Relaxed structures from a DFT study of N on Se's site in Bi2Se3 (R-3m)

They can include metastable forms and reference structures, such as a clean host or a free molecule. Learned potentials proposed many of the starting structures, and made any amorphous part.

A periodic cell (Bi20NSe29, charge +3), relaxed in r2SCAN+rVV10 with forces of up to 0.16 eV/Å left:
50
Lattice="-10.3616 3.5894 0 -4.1447 -4.7858 -9.76 -6.217 -5.9823 9.76" pbc="T T T"
Bi -12.338 -2.36 -7.903
Bi -8.295 -2.386 -7.788
Se -10.373 -3.599 -6.313
Se -12.39 0.004 -6.337
Se -6.131 -3.694 -6.239
Se -15.16 -1.725 -4.289
Se -12.536 -4.79 -3.618
Se -6.184 -1.312 -3.562
Se -10.293 -1.204 -3.552
Se -8.455 -4.859 -3.481
Se -16.592 -4.782 -3.541
N -14.014 -0.994 -3.132
Bi -12.418 -2.29 -2.107
Bi -18.682 -6.033 -2.006
Bi -14.489 -5.96 -2.022
Bi -10.492 -6.046 -2.021
Bi -4.068 -2.566 -2.013
Bi -8.252 -2.395 -1.97
Bi -10.32 1.181 -1.979
Bi -6.426 -6.041 -1.91
Se -8.333 -7.213 -0.107
Se -14.504 -3.618 -0.083
Se -12.393 -0.037 -0.081
Se -12.517 -7.237 -0.012
Se -6.195 -3.618 -0.044
Se -10.384 -3.492 0.04
Se -8.24 -0.045 -0.047
Se -16.626 -7.355 0.125
Se -4.012 -0.142 0.073
Bi -10.36 -1.398 1.816
Bi -2.152 -1.235 1.771
Bi -10.337 -8.421 1.924
Bi -12.463 -4.872 1.898
Bi -8.253 -4.856 1.937
Bi -16.511 -4.748 1.902
Bi -6.267 -1.261 1.904
Bi -14.478 -1.245 1.858
Se -10.342 -6.017 3.448
Se -12.404 -2.451 3.421
Se -4.099 -2.407 3.396
Se -14.523 -5.998 3.492
Se -6.161 -5.991 3.473
Se -8.31 -2.478 3.462
Se -8.246 -7.229 6.227
Se -14.439 -3.655 6.198
Se -10.354 -3.641 6.225
Se -6.208 -3.627 6.209
Bi -12.443 -4.89 7.69
Bi -8.301 -4.846 7.758
Se -16.509 -2.39 9.67

A periodic cell (Bi20NSe29, charge +2, atomic moments summing to 0.6 μB), relaxed in r2SCAN+rVV10 with forces of up to 0.12 eV/Å left:
50
Lattice="-10.3616 3.5894 0 -4.1447 -4.7858 -9.76 -6.217 -5.9823 9.76" pbc="T T T"
Bi -8.267 -2.319 -7.765
Bi -12.335 -2.296 -7.704
Se -10.304 -3.559 -6.264
Se -6.199 -3.503 -6.267
Se -12.385 0.104 -6.284
Se -14.484 -2.678 -5.254
Se -8.285 -4.802 -3.56
N -14.532 -2.034 -3.566
Se -16.63 -4.907 -3.523
Se -12.421 -4.906 -3.522
Se -10.403 -1.199 -3.534
Se -6.186 -1.163 -3.463
Bi -6.071 -6.046 -2.22
Bi -12.618 -2.396 -2.204
Bi -14.476 -6.02 -1.99
Bi -10.271 -6.034 -1.984
Bi -8.286 -2.375 -1.981
Bi -18.692 -6.028 -1.869
Bi -10.402 1.161 -1.912
Bi -4.113 -2.259 -1.81
Se -8.207 -7.145 -0.07
Se -14.514 -3.586 -0.058
Se -12.43 -7.173 -0.029
Se -6.229 -3.556 -0.036
Se -10.448 -3.455 -0.009
Se -12.457 -0.006 -0.038
Se -8.29 -0.01 -0.018
Se -10.373 3.573 0.017
Se -16.732 -7.248 0.15
Se -3.994 -0.171 0.051
Bi -10.317 -8.357 1.844
Bi -10.41 -1.34 1.764
Bi -14.508 -1.189 1.85
Bi -12.442 -4.81 1.914
Bi -8.272 -4.813 1.894
Bi -16.541 -4.708 1.893
Bi -6.289 -1.235 1.899
Bi -2.086 -1.184 2.165
Se -10.352 -5.977 3.439
Se -12.438 -2.403 3.42
Se -8.357 -2.406 3.424
Se -14.503 -5.96 3.509
Se -6.217 -5.936 3.468
Se -4.204 -2.388 3.483
Se -6.182 -3.595 6.25
Se -8.297 -7.159 6.299
Se -14.506 -3.613 6.283
Se -10.362 -3.633 6.275
Bi -12.492 -4.771 7.814
Bi -8.244 -4.768 7.831

A periodic cell (Bi20NSe29, charge +5), relaxed in r2SCAN+rVV10 with forces of up to 0.43 eV/Å left:
50
Lattice="-10.3616 3.5894 0 -4.1447 -4.7858 -9.76 -6.217 -5.9823 9.76" pbc="T T T"
Bi -8.455 -2.393 -7.865
Bi -12.506 -2.377 -7.796
Se -6.169 -3.633 -6.46
Se -14.537 -3.601 -6.256
Se -10.332 -3.558 -6.248
Se -12.481 -0.047 -6.246
Se -6.386 -3.779 -3.93
Se -12.431 -4.85 -3.542
Se -16.608 -4.736 -3.48
Se -10.295 -1.237 -3.452
Se -6.267 -1.237 -3.491
N -5.075 -4.424 -3.033
Bi -14.555 -6.02 -2.061
Bi -10.524 -6.156 -1.96
Bi -18.737 -5.995 -2.019
Bi -12.312 -2.494 -1.976
Bi -10.402 1.239 -1.984
Bi -4.159 -2.43 -1.783
Bi -8.353 -2.219 -1.687
Bi -6.153 -6.157 -1.618
Se -12.341 -7.152 -0.168
Se -14.549 -3.614 -0.058
Se -10.535 -3.559 -0.147
Se -4.207 -0.11 -0.084
Se -16.576 -7.211 -0.032
Se -8.318 -7.181 0.026
Se -12.49 -0.064 -0.016
Se -8.307 -0.077 -0.038
Se -10.358 3.568 -0.01
Se -6.25 -3.628 0.134
Bi -2.068 -1.385 1.824
Bi -10.249 -8.348 1.853
Bi -16.6 -4.78 2.005
Bi -12.407 -4.844 2.033
Bi -10.373 -1.251 2.041
Bi -6.207 -1.262 2.011
Bi -14.512 -1.21 2.02
Bi -8.25 -4.803 2.061
Se -14.542 -6.052 3.472
Se -10.397 -6.024 3.53
Se -12.433 -2.456 3.541
Se -4.112 -2.405 3.531
Se -6.257 -6.011 3.575
Se -8.298 -2.399 3.562
Se -10.423 -3.656 6.225
Se -6.302 -3.683 6.203
Se -8.389 -7.294 6.255
Se -14.517 -3.603 6.256
Bi -8.369 -4.889 7.75
Bi -12.439 -4.66 7.891

A periodic cell (Bi20NSe29, charge +5), relaxed in r2SCAN+rVV10 with forces of up to 0.32 eV/Å left:
50
Lattice="-10.3616 3.5894 0 -4.1447 -4.7858 -9.76 -6.217 -5.9823 9.76" pbc="T T T"
Bi -12.41 -2.578 -8.01
Bi -8.408 -2.329 -7.865
Se -14.439 -3.644 -6.3
Se -10.363 -3.616 -6.331
Se -5.921 -3.647 -6.148
Se -14.412 -0.976 -4.8
Se -8.22 -4.783 -3.564
Se -16.484 -4.769 -3.538
Se -12.368 -4.753 -3.506
Se -10.402 -1.221 -3.539
Se -6.16 -1.207 -3.535
N -4.375 -4.564 -3.112
Bi -18.636 -5.991 -2.057
Bi -14.481 -5.97 -2.062
Bi -10.307 -6.037 -2.044
Bi -6.172 -5.899 -1.974
Bi -8.226 -2.421 -2.044
Bi -10.342 1.239 -2.01
Bi -12.269 -2.403 -1.888
Bi -4.156 -2.358 -1.889
Se -8.168 -7.136 -0.123
Se -6.205 -3.594 -0.08
Se -10.422 -3.527 -0.121
Se -4.073 -0.071 -0.096
Se -12.397 0.019 0.021
Se -12.238 -7.273 0.103
Se -16.415 -7.242 0.07
Se -14.58 -3.643 0.101
Se -8.257 0.074 0.054
Bi -10.287 -8.257 1.709
Bi -16.414 -4.668 1.849
Bi -1.983 -1.265 1.841
Bi -8.166 -4.779 1.95
Bi -10.339 -1.308 1.928
Bi -6.131 -1.244 1.941
Bi -12.365 -4.759 1.991
Bi -14.409 -1.142 1.976
Se -10.286 -5.985 3.418
Se -14.479 -5.97 3.465
Se -6.166 -5.948 3.492
Se -12.391 -2.372 3.532
Se -8.227 -2.4 3.467
Se -4.022 -2.35 3.487
Se -8.307 -7.253 6.199
Se -14.482 -3.617 6.194
Se -10.319 -3.584 6.202
Se -6.139 -3.628 6.172
Bi -8.258 -4.857 7.725
Bi -12.381 -4.771 7.728
Se -16.51 -2.379 9.678

A periodic cell (Bi38NSe56, charge +5), relaxed in r2SCAN+rVV10:
95
Lattice="-4.1447 9.5717 -9.76 -14.5063 3.5894 0 -4.1447 11.9646 9.76" pbc="T T T"
Bi -16.618 11.748 -7.942
Bi -12.512 11.913 -7.809
Bi -8.502 11.965 -7.792
Se -4.151 7.064 -6.305
Se -14.557 10.646 -6.275
Se -12.499 14.347 -6.277
Se -10.459 10.733 -6.245
Se -8.328 14.359 -6.204
Se -6.045 10.645 -6.083
Se -4.233 9.728 -4.732
Se -10.352 5.931 -3.456
Se -12.45 9.544 -3.485
Se -8.32 9.567 -3.453
Se -10.394 13.181 -3.461
Se -8.332 16.747 -3.458
Se -6.214 6.009 -3.43
Se -16.62 9.548 -3.45
Se -14.571 13.135 -3.434
Se -6.231 13.174 -3.432
Se -16.642 16.687 -3.446
Se -12.491 16.74 -3.432
N -4.554 9.757 -3.044
Bi -8.359 4.736 -1.957
Bi -4.188 4.82 -1.962
Bi -14.511 8.331 -1.983
Bi -10.404 8.387 -1.965
Bi -6.251 15.521 -1.985
Bi -6.207 8.48 -1.906
Bi -12.435 11.977 -1.913
Bi -8.349 11.962 -1.889
Bi -14.545 15.532 -1.893
Bi -10.4 15.541 -1.922
Bi -16.595 19.132 -1.9
Bi -12.479 19.109 -1.877
Bi -8.334 19.158 -1.944
Bi -16.503 11.909 -1.779
Bi -18.673 15.593 -1.809
Se -14.633 10.783 -0.074
Se -10.359 3.581 0.007
Se -12.483 7.188 -0.009
Se -4.225 7.168 0.043
Se -6.264 10.722 0.01
Se -10.397 10.751 -0.022
Se -16.654 14.319 0.022
Se -12.476 14.311 0.012
Se -8.308 14.342 0.034
Se -18.685 17.828 -0.042
Se -14.543 17.919 0.038
Se -16.614 21.477 0.032
Se -8.306 21.513 0.026
Se -2.014 3.496 0.145
Se -8.343 7.144 0.074
Se -10.367 17.938 0.086
Se -12.441 21.521 0.094
Se -20.754 21.617 0.125
Se -6.147 3.514 0.182
Bi -14.545 6.127 1.714
Bi -10.191 6.049 1.8
Bi -10.432 13.121 1.926
Bi -10.434 20.197 1.881
Bi -14.555 20.277 1.941
Bi -6.203 5.996 2.043
Bi -16.662 9.607 2.004
Bi -12.422 9.57 1.975
Bi -8.302 9.626 2.004
Bi -4.182 9.551 1.995
Bi -6.25 13.117 2.001
Bi -14.553 13.161 1.972
Bi -8.377 16.571 1.963
Bi -16.609 16.692 1.987
Bi -12.507 16.705 1.951
Bi -18.643 20.258 2.009
Se -14.533 8.399 3.439
Se -10.39 8.357 3.465
Se -6.274 8.395 3.549
Se -12.479 11.946 3.495
Se -16.61 11.965 3.532
Se -8.34 11.966 3.522
Se -18.681 15.527 3.531
Se -14.541 15.511 3.528
Se -10.416 15.483 3.508
Se -6.247 15.473 3.51
Se -16.595 19.077 3.53
Se -12.461 19.08 3.49
Se -10.373 10.75 6.327
Se -6.269 10.738 6.301
Se -14.524 10.757 6.307
Se -16.601 14.324 6.303
Se -12.421 14.318 6.318
Se -8.318 14.34 6.339
Se -18.682 17.888 6.283
Bi -14.499 13.144 7.845
Bi -6.238 13.104 7.831
Bi -16.624 16.689 7.839
Bi -10.348 13.106 7.882

A periodic cell (Bi20NSe29, charge +5), relaxed in HSE06:
50
Lattice="-10.3616 3.5894 0 -4.1447 -4.7858 -9.76 -6.217 -5.9823 9.76" pbc="T T T"
Bi -12.279 -2.322 -7.992
Bi -8.277 -2.327 -7.838
Se -10.36 -3.555 -6.381
Se -6.233 -3.648 -6.415
Se -12.479 -0.025 -6.322
Se -14.504 -3 -4.207
Se -16.293 -4.521 -3.713
Se -12.529 -4.749 -3.54
Se -10.467 -1.252 -3.486
Se -6.21 -1.166 -3.528
Se -8.205 -4.798 -3.446
N -14.471 -1.814 -2.989
Bi -10.188 -6.051 -1.964
Bi -14.405 -6.026 -1.952
Bi -8.273 -2.344 -2.021
Bi -4.113 -2.305 -2.009
Bi -10.404 1.155 -2.035
Bi -18.8 -6.074 -1.945
Bi -12.431 -2.321 -1.769
Bi -6.188 -5.879 -1.701
Se -12.457 -7.167 -0.125
Se -8.274 -7.195 -0.138
Se -6.192 -3.561 -0.068
Se -4.054 -0.193 -0.122
Se -12.46 -0.03 -0.1
Se -8.294 0.007 -0.067
Se -10.403 -3.464 0.044
Se -16.7 -7.21 0.059
Se -14.551 -3.649 0.07
Bi -10.374 -1.39 1.804
Bi -2.297 -1.17 1.76
Bi -10.337 -8.41 1.914
Bi -12.438 -4.833 1.948
Bi -14.494 -1.238 1.887
Bi -6.335 -1.185 1.883
Bi -16.546 -4.78 2.003
Bi -8.248 -4.849 1.973
Se -4.154 -2.322 3.349
Se -10.335 -6.035 3.429
Se -12.424 -2.436 3.412
Se -8.318 -2.432 3.414
Se -14.51 -6.024 3.497
Se -6.196 -5.958 3.482
Se -8.299 -7.177 6.198
Se -14.55 -3.628 6.179
Se -10.395 -3.554 6.225
Se -6.185 -3.54 6.212
Bi -12.546 -4.759 7.686
Bi -8.304 -4.746 7.662
Se -16.494 -2.318 9.541

A periodic cell (Bi20NSe29, charge +4, net moment 1 μB), relaxed in HSE06 with forces of up to 0.14 eV/Å left:
50
Lattice="-10.3616 3.5894 0 -4.1447 -4.7858 -9.76 -6.217 -5.9823 9.76" pbc="T T T"
Bi -12.286 -2.351 -7.968
Bi -8.281 -2.357 -7.877
Se -10.356 -3.579 -6.365
Se -6.24 -3.635 -6.435
Se -12.474 -0.025 -6.333
Se -14.74 -2.277 -4.376
Se -15.992 -4.24 -3.915
Se -12.315 -4.83 -3.501
Se -10.451 -1.261 -3.502
Se -6.22 -1.237 -3.511
Se -8.237 -4.816 -3.437
N -14.486 -1.47 -2.829
Bi -14.337 -5.946 -2.088
Bi -10.283 -6.052 -2.003
Bi -4.127 -2.514 -2.043
Bi -8.304 -2.374 -2.013
Bi -10.413 1.118 -2.023
Bi -18.795 -6.061 -1.942
Bi -12.492 -2.371 -1.843
Bi -6.215 -5.875 -1.645
Se -12.505 -7.196 -0.123
Se -4.049 -0.241 -0.086
Se -12.454 -0.062 -0.08
Se -8.217 -7.234 -0.046
Se -14.53 -3.664 0.04
Se -6.204 -3.587 -0.032
Se -8.282 -0.013 -0.05
Se -16.713 -7.261 0.073
Se -10.398 -3.474 0.079
Bi -10.389 -1.401 1.82
Bi -2.301 -1.203 1.769
Bi -10.337 -8.405 1.891
Bi -12.449 -4.868 1.948
Bi -14.494 -1.259 1.902
Bi -6.333 -1.192 1.906
Bi -8.264 -4.875 1.977
Bi -16.568 -4.798 1.971
Se -10.348 -6.053 3.444
Se -12.432 -2.465 3.429
Se -8.317 -2.448 3.429
Se -4.156 -2.357 3.373
Se -14.497 -6.063 3.477
Se -6.192 -5.99 3.486
Se -8.313 -7.254 6.214
Se -14.538 -3.653 6.217
Se -10.392 -3.588 6.22
Se -6.22 -3.587 6.225
Bi -12.531 -4.808 7.704
Bi -8.347 -4.8 7.694
Se -16.462 -2.319 9.533

A periodic cell (Bi20NSe29, charge +3), relaxed in HSE06 with forces of up to 0.26 eV/Å left:
50
Lattice="-10.3616 3.5894 0 -4.1447 -4.7858 -9.76 -6.217 -5.9823 9.76" pbc="T T T"
Bi -8.264 -2.359 -7.909
Bi -12.296 -2.349 -7.939
Se -10.336 -3.584 -6.378
Se -6.26 -3.581 -6.416
Se -12.46 -0.017 -6.352
Se -14.602 -2.219 -4.433
Se -15.89 -4.183 -3.982
Se -12.271 -4.874 -3.529
Se -6.251 -1.269 -3.516
Se -10.458 -1.243 -3.509
Se -8.258 -4.819 -3.447
N -14.471 -1.344 -2.77
Bi -14.358 -5.906 -2.223
Bi -4.159 -2.62 -2.081
Bi -10.318 -6.079 -2.001
Bi -8.349 -2.379 -2.017
Bi -10.431 1.11 -2.011
Bi -18.814 -6.081 -1.899
Bi -12.599 -2.3 -1.872
Bi -6.202 -5.851 -1.728
Se -12.47 -7.194 -0.095
Se -12.443 -0.066 -0.056
Se -8.198 -7.231 -0.045
Se -14.521 -3.667 0.028
Se -6.195 -3.604 -0.048
Se -4.019 -0.208 0.017
Se -8.274 -0.029 -0.046
Se -16.754 -7.277 0.076
Se -10.378 -3.489 0.112
Bi -10.358 -8.375 1.85
Bi -10.39 -1.417 1.83
Bi -12.457 -4.875 1.929
Bi -14.504 -1.271 1.906
Bi -6.33 -1.194 1.898
Bi -2.295 -1.175 1.873
Bi -8.279 -4.872 1.957
Bi -16.57 -4.791 1.954
Se -10.336 -6.051 3.442
Se -12.431 -2.468 3.434
Se -8.303 -2.462 3.433
Se -4.182 -2.366 3.407
Se -14.5 -6.054 3.457
Se -6.189 -6.003 3.484
Se -8.302 -7.266 6.223
Se -10.402 -3.623 6.218
Se -6.241 -3.622 6.248
Se -14.527 -3.667 6.255
Bi -12.534 -4.851 7.737
Bi -8.362 -4.82 7.73
Se -16.483 -2.333 9.559

A periodic cell (Bi20NSe29, charge +2, net moment 1 μB), relaxed in HSE06:
50
Lattice="-10.3616 3.5894 0 -4.1447 -4.7858 -9.76 -6.217 -5.9823 9.76" pbc="T T T"
Bi -12.301 -2.335 -7.939
Bi -8.287 -2.389 -7.832
Se -10.379 -3.602 -6.365
Se -12.401 0.005 -6.385
Se -6.257 -3.603 -6.347
Se -14.99 -1.767 -4.108
Se -12.547 -4.798 -3.558
Se -16.655 -4.865 -3.522
Se -8.444 -4.868 -3.514
Se -6.183 -1.305 -3.528
Se -10.277 -1.202 -3.503
N -13.877 -0.953 -2.975
Bi -10.467 -6.054 -2.027
Bi -6.423 -6.084 -2.04
Bi -14.492 -5.956 -2.021
Bi -4.002 -2.588 -1.971
Bi -8.222 -2.388 -1.978
Bi -12.381 -2.263 -1.995
Bi -10.312 1.184 -1.967
Bi -18.716 -6.037 -1.948
Se -8.386 -7.233 -0.096
Se -14.51 -3.606 -0.087
Se -6.173 -3.638 -0.057
Se -8.253 -0.07 -0.068
Se -16.716 -7.311 0.048
Se -12.507 -7.214 -0.03
Se -12.369 -0.024 -0.047
Se -10.332 -3.499 0.087
Se -4.028 -0.132 0.083
Bi -10.337 -1.444 1.845
Bi -14.484 -1.239 1.827
Bi -2.212 -1.144 1.811
Bi -10.353 -8.405 1.864
Bi -12.459 -4.852 1.875
Bi -8.246 -4.879 1.901
Bi -16.52 -4.762 1.867
Bi -6.263 -1.281 1.871
Se -14.521 -5.987 3.438
Se -10.343 -6.025 3.395
Se -6.153 -6.014 3.42
Se -12.418 -2.455 3.394
Se -8.282 -2.511 3.431
Se -4.149 -2.418 3.376
Se -14.454 -3.652 6.23
Se -6.249 -3.613 6.247
Se -8.223 -7.214 6.258
Se -10.367 -3.638 6.255
Bi -12.459 -4.88 7.68
Bi -8.306 -4.844 7.772
Se -16.587 -2.416 9.691

A periodic cell (Bi20NSe29, charge -1), relaxed in HSE06:
50
Lattice="-10.3616 3.5894 0 -4.1447 -4.7858 -9.76 -6.217 -5.9823 9.76" pbc="T T T"
Bi -12.422 -2.393 -7.861
Bi -8.266 -2.416 -7.878
Se -14.493 -3.574 -6.341
Se -10.346 -3.565 -6.326
Se -6.181 -3.573 -6.334
Se -12.446 0.002 -6.323
Se -16.52 -4.763 -3.454
Se -12.487 -4.777 -3.452
Se -8.281 -4.743 -3.466
Se -6.258 -1.273 -3.46
Se -10.439 -1.158 -3.473
N -14.52 -1.185 -2.721
Bi -5.98 -5.812 -1.993
Bi -4.163 -2.678 -1.994
Bi -8.373 -2.371 -1.968
Bi -12.708 -2.234 -1.99
Bi -10.349 1.214 -1.954
Bi -14.499 -5.995 -1.947
Bi -18.601 -5.926 -1.933
Bi -10.357 -5.925 -1.941
Se -20.699 -7.164 -0.02
Se -16.569 -7.202 -0.01
Se -12.419 -7.189 -0.026
Se -8.265 -7.148 -0.022
Se -14.527 -3.631 0.014
Se -10.401 -3.575 0.002
Se -6.263 -3.561 0.019
Se -12.402 0.018 0.021
Se -8.28 -0.001 0.008
Se -4.134 -0.037 -0.005
Bi -10.329 -8.367 1.873
Bi -16.582 -4.795 1.899
Bi -12.421 -4.8 1.887
Bi -8.315 -4.776 1.864
Bi -14.512 -1.198 1.914
Bi -10.349 -1.212 1.904
Bi -6.2 -1.185 1.898
Bi -2.054 -1.178 1.899
Se -14.509 -5.989 3.41
Se -10.357 -5.98 3.427
Se -6.22 -5.973 3.41
Se -12.436 -2.391 3.417
Se -8.272 -2.382 3.427
Se -4.122 -2.383 3.432
Se -8.271 -7.246 6.288
Se -14.472 -3.586 6.329
Se -10.36 -3.644 6.308
Se -6.213 -3.587 6.336
Bi -12.418 -4.852 7.831
Bi -8.294 -4.847 7.824

A periodic cell (Bi20NSe29, net moment 1 μB), relaxed in HSE06 with forces of up to 0.11 eV/Å left:
50
Lattice="-10.3616 3.5894 0 -4.1447 -4.7858 -9.76 -6.217 -5.9823 9.76" pbc="T T T"
Bi -12.434 -2.39 -7.853
Bi -8.274 -2.402 -7.873
Se -14.51 -3.565 -6.301
Se -10.365 -3.554 -6.303
Se -6.198 -3.559 -6.312
Se -12.472 0.002 -6.308
Se -16.52 -4.756 -3.477
Se -12.494 -4.767 -3.471
Se -8.289 -4.739 -3.482
Se -6.232 -1.291 -3.451
Se -10.431 -1.161 -3.466
N -14.518 -1.19 -2.706
Bi -14.493 -5.995 -1.963
Bi -10.357 -5.92 -1.959
Bi -5.98 -5.81 -1.983
Bi -4.146 -2.688 -1.981
Bi -8.371 -2.381 -1.962
Bi -12.706 -2.234 -1.976
Bi -10.337 1.203 -1.95
Bi -18.596 -5.922 -1.947
Se -20.703 -7.165 -0.016
Se -16.589 -7.207 -0.018
Se -12.439 -7.197 -0.032
Se -8.278 -7.158 -0.028
Se -14.533 -3.641 0.016
Se -10.395 -3.577 0.013
Se -6.249 -3.547 0.038
Se -12.374 0.038 0.039
Se -8.261 0.005 0.022
Se -4.129 -0.036 0.003
Bi -10.338 -8.354 1.875
Bi -16.595 -4.792 1.908
Bi -12.424 -4.799 1.905
Bi -8.315 -4.779 1.886
Bi -14.514 -1.2 1.937
Bi -10.356 -1.208 1.926
Bi -6.21 -1.183 1.925
Bi -2.066 -1.175 1.916
Se -14.514 -5.982 3.422
Se -10.356 -5.982 3.447
Se -6.205 -5.977 3.439
Se -12.431 -2.394 3.45
Se -8.273 -2.389 3.464
Se -4.125 -2.386 3.466
Se -8.248 -7.251 6.286
Se -10.346 -3.651 6.283
Se -14.45 -3.593 6.311
Se -6.208 -3.586 6.298
Bi -12.407 -4.857 7.826
Bi -8.277 -4.847 7.814

A periodic cell (Bi20NSe29, charge +1), relaxed in HSE06 with forces of up to 0.16 eV/Å left:
50
Lattice="-10.3616 3.5894 0 -4.1447 -4.7858 -9.76 -6.217 -5.9823 9.76" pbc="T T T"
Bi -8.316 -2.381 -7.873
Bi -12.318 -2.33 -7.931
Se -10.39 -3.582 -6.385
Se -6.338 -3.535 -6.393
Se -12.41 0.007 -6.386
Se -14.967 -1.514 -4.191
Se -8.454 -4.871 -3.561
Se -16.677 -4.932 -3.547
Se -12.573 -4.797 -3.543
Se -6.199 -1.294 -3.526
Se -10.297 -1.214 -3.484
N -13.908 -1.024 -2.755
Bi -6.28 -6.045 -2.305
Bi -10.436 -6.058 -2.012
Bi -14.496 -5.981 -2.02
Bi -8.222 -2.391 -1.995
Bi -10.308 1.161 -1.969
Bi -18.726 -6.025 -1.925
Bi -3.953 -2.638 -1.942
Bi -12.407 -2.319 -1.917
Se -12.497 -7.207 -0.053
Se -8.391 -7.217 -0.098
Se -14.497 -3.642 -0.055
Se -8.252 -0.087 -0.072
Se -0.044 -0.025 -0.064
Se -16.78 -7.285 0.024
Se -6.179 -3.636 -0.02
Se -12.352 -0.01 -0.006
Se -4.038 -0.117 0.086
Se -10.272 -3.537 0.15
Bi -10.334 -8.376 1.821
Bi -14.486 -1.236 1.823
Bi -2.219 -1.093 1.828
Bi -12.464 -4.857 1.874
Bi -8.234 -4.895 1.899
Bi -16.517 -4.761 1.867
Bi -10.315 -1.464 1.876
Bi -6.263 -1.312 1.852
Se -14.531 -5.984 3.429
Se -10.332 -6.047 3.4
Se -6.122 -6.03 3.432
Se -12.411 -2.469 3.396
Se -8.26 -2.523 3.446
Se -4.155 -2.422 3.376
Se -10.371 -3.654 6.249
Se -14.46 -3.649 6.243
Se -8.207 -7.228 6.259
Se -6.263 -3.597 6.251
Bi -12.468 -4.896 7.674
Bi -8.304 -4.855 7.772

A periodic cell (Bi20NSe29, net moment 1 μB), relaxed in HSE06 with forces of up to 0.29 eV/Å left:
50
Lattice="-10.3616 3.5894 0 -4.1447 -4.7858 -9.76 -6.217 -5.9823 9.76" pbc="T T T"
Se -14.52 -1.216 -9.713
Bi -8.298 -2.331 -7.781
Bi -12.496 -2.325 -7.567
Se -10.342 -3.548 -6.282
Se -6.212 -3.509 -6.297
Se -12.393 0.119 -6.283
Se -14.491 -3.013 -5.466
N -14.506 -2.093 -3.742
Se -16.636 -4.965 -3.492
Se -12.404 -4.948 -3.459
Se -8.271 -4.797 -3.51
Se -10.402 -1.202 -3.512
Se -6.212 -1.17 -3.415
Bi -5.924 -6.065 -2.405
Bi -12.732 -2.431 -2.376
Bi -14.531 -6.061 -1.87
Bi -10.259 -5.947 -1.902
Bi -8.314 -2.37 -1.934
Bi -10.416 1.14 -1.881
Bi -18.696 -6.014 -1.815
Bi -4.13 -2.234 -1.797
Se -14.514 -3.583 -0.06
Se -12.427 -7.169 -0.01
Se -8.226 -7.159 -0.016
Se -6.226 -3.549 -0.026
Se -10.406 -3.448 0.034
Se -4.076 -0.147 -0.038
Se -12.444 0.011 -0.01
Se -8.306 -0.015 -0.003
Se -16.644 -7.215 0.068
Bi -12.412 -4.758 1.841
Bi -8.303 -4.754 1.844
Bi -16.548 -4.718 1.842
Bi -14.5 -1.164 1.842
Bi -10.31 -8.329 1.867
Bi -10.392 -1.169 1.888
Bi -6.258 -1.236 1.88
Bi -1.953 -1.212 2.184
Se -14.486 -5.977 3.427
Se -10.356 -5.939 3.398
Se -6.211 -5.943 3.386
Se -12.438 -2.385 3.386
Se -8.318 -2.377 3.408
Se -4.163 -2.389 3.452
Se -8.294 -7.146 6.348
Se -10.363 -3.632 6.345
Se -14.525 -3.605 6.365
Se -6.193 -3.558 6.356
Bi -12.483 -4.772 7.868
Bi -8.24 -4.753 7.873

A periodic cell (Bi20NSe29, charge +5), relaxed in DD-RSH-CAM:
50
Lattice="-10.3616 3.5894 0 -4.1447 -4.7858 -9.76 -6.217 -5.9823 9.76" pbc="T T T"
Bi -12.292 -2.33 -7.987
Bi -8.278 -2.329 -7.831
Se -6.228 -3.652 -6.401
Se -10.362 -3.552 -6.367
Se -12.48 -0.03 -6.309
Se -14.514 -2.993 -4.216
Se -16.301 -4.535 -3.714
Se -12.526 -4.752 -3.552
Se -8.209 -4.802 -3.459
Se -10.472 -1.258 -3.502
Se -6.208 -1.168 -3.545
N -14.473 -1.818 -2.999
Bi -18.789 -6.064 -1.95
Bi -14.412 -6.027 -1.958
Bi -10.203 -6.045 -1.969
Bi -8.274 -2.345 -2.028
Bi -4.115 -2.308 -2.012
Bi -10.401 1.156 -2.042
Bi -12.437 -2.33 -1.779
Bi -6.191 -5.886 -1.709
Se -12.453 -7.172 -0.12
Se -8.268 -7.193 -0.138
Se -6.194 -3.558 -0.068
Se -4.049 -0.188 -0.119
Se -12.459 -0.029 -0.102
Se -8.291 0.007 -0.07
Se -10.405 -3.457 0.044
Se -16.701 -7.214 0.063
Se -14.551 -3.653 0.07
Bi -10.374 -1.373 1.809
Bi -2.279 -1.177 1.761
Bi -10.341 -8.409 1.92
Bi -14.495 -1.236 1.894
Bi -6.329 -1.187 1.889
Bi -16.548 -4.783 2.011
Bi -12.439 -4.833 1.955
Bi -8.249 -4.843 1.98
Se -10.333 -6.031 3.445
Se -12.42 -2.432 3.424
Se -8.32 -2.426 3.428
Se -4.147 -2.32 3.362
Se -14.509 -6.024 3.514
Se -6.197 -5.954 3.498
Se -8.301 -7.178 6.185
Se -14.545 -3.622 6.168
Se -10.396 -3.554 6.207
Se -6.18 -3.536 6.199
Bi -12.541 -4.76 7.681
Bi -8.301 -4.745 7.658
Se -6.134 -5.907 9.542
